Computed values

vdW-DF2 run on B1 LaS (remark: without LO-TO splitting) finished: top optical phonon = 232 cm-1
SCAN run on DyAs in Fm-3m finished: volume = 24.1 Å³/atom; vs measured: volume = 24.14 Å³/atom (diffraction)
G₀W₀@r2SCAN with spin-orbit coupling run on MnGeAs₂ in I4̄2d, tetragonal, on the r2SCAN structure finished: calculated band gap = 1.48 eV
PBEsol run on 1T-ZrS₂, on the r2SCAN+rVV10 structure (remark: on the structure from r²SCAN+rVV10, of the electrons alone, at long wavelengths) finished: refractive index = 3.11, birefringence = 1.01; vs measured: refractive index = 1.74 (at 589 nm, least principal value)